When Fe (space group Fm-3m) is calculated with RPBE (remark: doubtful), the volume is 11 Å³ per atom. In the lab, Fe (Im-3m) shows a volume of 11.84 Å³/atom (diffraction).

When ordered In$_{0.25}$Ga$_{0.25}$Al$_{0.5}$P (space group P3m1) (+3% biaxial strain in the (0001) plane) is calculated with PW91, the lowest optical phonon at the zone centre (negative if imaginary) is 57.61 cm⁻¹.

When ScInO$_3$ (space group P3m1) (+2.4% biaxial strain in the (11-20) plane) is calculated with vdW-DF-cx, the mean electron effective mass is 0.33 electron masses.

When NbTa$_2$K$_3$O$_9$ (space group P4/mmm) (+4.5% shear strain between [100] and [001]) is calculated with DFT (PBEsol), the computed smallest direct gap is 2.091 eV.